Computed values

| formula | symmetry | functional | formation enthalpy [eV per atom] | lab value |
|---|---|---|---|---|
| PrCu4Al | P-6m2, hexagonal | r2SCAN | -0.22 | - |
| Th5Rh2 | C2/c, monoclinic | r2SCAN | -0.54 | - |
| NbTc2Ge | Fm-3m, cubic | r2SCAN | -0.32 | - |
| Pb27Ti2IrO33 | P1 | r²SCAN+rVV10 | -1.41 | - |
| Y2Zr3Si4 | P21/c, monoclinic | r²SCAN+rVV10 | -0.96 | - |
| gamma-Ti3O5 | - | r²SCAN+rVV10 | -3.28 | Ti3O5 (C2/m): formation enthalpy = -2459 kJ/mol (298 K, Kubaschewski thermochemical tables) |
| InWO4 | Cmmm | r²SCAN+rVV10 | -2.08 | - |
| Ti4CdC3 | P63/mmc, hexagonal | r2SCAN | -0.83 | - |